Crystal & Space group & System & Theory & Remark & Result & expt. \\
\hline
Sc2GaN3 & P-3m1 & - & DFT (PBEsol) & - & calculated Eg 0.75 eV & - \\
In4Al2As5Sb & Cm & -1% biaxial strain in the (100) plane & r2SCAN meta-GGA & - & distance from As to its farthest first-shell neighbor 2.665 Å; strain perpendicular to the (100) plane 0.665 % & - \\
HfZrNi6 & P-6m2 & - & DFT (PBE) & - & V/N 13.1 Å^3/atom & - \\
3C-SiC & - & biaxially strained by -1% in the (001) plane & PBE+D3 & - & lowest optical phonon frequency at Γ (imaginary shown as negative) 794.7 1/cm & - \\
AlSb & - & - & DFT (PBEsol) & - & ρ 4.209 g/cm^3; mean nearest-neighbor separation 2.671 Å; lattice constant a 6.169 Å; minimum pair distance r_min around Al sites 2.671 Å & density 4.26 g/cm³ (300 K), a = 6.136 Å (sphalerite, 298 K) \\
InGa2Al3N6 & Cm & at 4 gigapascals & DFT (PBE) & - & V/N 11.6 Å^3/atom & - \\
BiSbSe3 & Cm & - & PBE+D3(BJ) & - & ρ 7.062 g/cm^3; mean nearest-neighbor separation 2.724 Å; lattice constant a 14.64 Å; b lattice parameter 3.999 Å; c 9.138 Å; interaxial angle β in the conventional cell 93.92 degrees & - \\
TaSbO5 & Pm & - & r2SCAN+rVV10 & - & calculated Eg 1.54 eV & - \\
RbMg4ScAs4 & P2/m & - & LAK & doubtful: it includes the strain energy of another functional's geometry & ΔEf -0.73 eV per atom & - \\
PdPt3 & R-3m & - & SCAN & doubtful: it includes the strain energy of another functional's geometry & ΔEf -0.03 eV per atom & - \\
HfSnS4 & P2/m & +3% biaxial strain in the (100) plane & PBE+D3(BJ) & - & lowest optical phonon frequency at Γ (imaginary shown as negative) 44.10 1/cm & - \\
V3Mo & Fm-3m & - & DFT (PBEsol) & - & V/N 13.5 Å^3/atom & - \\
Pd & - & biaxially strained by +1% in the (001) plane & MS2 & - & calculated Eg 0.00 eV & unstrained Pd (Fm-3m): band gap 0 eV (a metal, no gap) \\
In8N7As & Fmm2 & - & GFN1-xTB (tight binding) & - & V/N 18.2 Å^3/atom & - \\
GaB2N3 & Imm2 & +1.6% biaxial strain in the (001) plane & DFT (PBEsol) & - & distance from N to its farthest first-shell neighbor 1.648 Å; strain perpendicular to the (001) plane -1.080 % & - \\
SrZrI2 & P-3m1 & - & SevenNet-l3i5 (machine-learned potential) & - & ΔEf -0.70 eV per atom & - \\
GaAlAsSb & R3m & biaxially strained by -0.8% in the (0001) plane & DFT (PBE) & - & strain energy Es 1.347 meV atom⁻¹; average in-plane stress (tensile positive) -0.944 GPa & - \\
B5N2As3 & Imm2 & - & DFT (PBE) & - & V/N 10.4 Å^3/atom & - \\
TaW2HfS8 & P-6m2 & - & PBE+D3(BJ) & - & V/N 18.7 Å^3/atom & - \\
Cd3ZnSe4 & P2_1 & +1.5% [001] uniaxial strain & HSE06@PBE & - & calculated Eg 1.54 eV & - \\
WRu3O8 & C2/m & - & PET-OMAD-S (machine-learned potential) & - & VRH shear modulus G 101.6 GPa; Young's modulus (Voigt–Reuss–Hill average) 269.8 GPa; polycrystalline Poisson's ratio ν (Hill average) 0.328; polycrystalline longitudinal elastic wave velocity vl 7.025 km s⁻¹; transverse wave speed cT in a polycrystalline solid 3.553 km s⁻¹; θD from elastic constants 540.2 K & - \\
CaMg2As2 & P-3m1 & - & r2SCAN meta-GGA & - & V/N 23.3 Å^3/atom & volume 23.26 Å³/atom (diffraction) \\
HgZn2Sn & F-43m & at 2 gigapascals & DFT (PBEsol) & - & average Fermi velocity 11.60 10⁵ m/s & - \\
1T-HfTe2 & P-3m1 & - & r2SCAN meta-GGA & - & density of states within about 0.2 eV of the Fermi energy 0.156 states/eV per atom; average Fermi velocity 3.664 10⁵ m/s & - \\